Simulation summary

r²SCAN predicts that Sc4Si2N in No. 139 has a mean atomic volume of 18 Å³/atom.
r²SCAN predicts that Zn2RhO4 in No. 91 has a mean atomic volume of 11 Å³/atom.
r²SCAN gives Cs2Ca3(SO4)4 in No. 14 a mean atomic volume of 16 Å³/atom. In experiments on it, the volume is 16.04 Å³/atom (299 K, diffraction).
r²SCAN predicts that Sc5ZnGa4 in No. 123 has a mean atomic volume of 19 Å³/atom.
r²SCAN predicts that Eu2ZnGa in No. 225 has a mean atomic volume of 26 Å³/atom.
r²SCAN predicts that MgMn5Rh6 in No. 71 has a mean atomic volume of 14 Å³/atom.
r2SCAN+rVV10 predicts that Sr2CuAs2 in C2/m has a mean atomic volume of 25 Å³/atom.
r²SCAN gives Na6BiF12 in No. 2 a mean atomic volume of 14 Å³/atom.
r2SCAN+rVV10 gives Sr2GaBi4 in No. 139 a mean atomic volume of 33 Å³/atom.
r2SCAN+U gives Ba3Fe2PtO9 in P63mc a mean atomic volume of 13 Å³/atom.
r2SCAN+rVV10 predicts that C6H17Cl2N3O5Pt in No. 2 has a mean atomic volume of 9 Å³/atom. In experiments on it, the volume is 9.90 Å³/atom (100 K, diffraction).
r2SCAN+rVV10 predicts that FrTiSe2 in No. 15 has a mean atomic volume of 36 Å³/atom.
r²SCAN predicts that NiIr2 in P-3m1 has a mean atomic volume of 13 Å³/atom.
r2SCAN+U gives CaMg4V3O12 in No. 9 a mean atomic volume of 11 Å³/atom.
r²SCAN gives LaYPt2Ge4 in No. 71 a mean atomic volume of 20 Å³/atom.
r²SCAN gives TaNb2V in No. 123 a mean atomic volume of 17 Å³/atom.
r²SCAN predicts that TaPtCu in No. 187 has a mean atomic volume of 15 Å³/atom.
r²SCAN predicts that NaLi2TlF6 in No. 146 has a mean atomic volume of 12 Å³/atom.
r²SCAN gives MgAgAs-type YbPdSb a mean atomic volume of 24 Å³/atom. In experiments on it, the volume is 22.42 Å³/atom (diffraction).
r²SCAN gives ScZrGa3 in No. 63 a mean atomic volume of 18 Å³/atom.
r²SCAN predicts that FeNiRhCu in No. 216 has a mean atomic volume of 12 Å³/atom.
r²SCAN predicts that HfZr3BN3 in No. 221 has a mean atomic volume of 12 Å³/atom.
r²SCAN predicts that CaPdAuGa2 in No. 129 has a mean atomic volume of 19 Å³/atom.
r²SCAN predicts that Mn2Co3Ga in No. 164 has a mean atomic volume of 12 Å³/atom.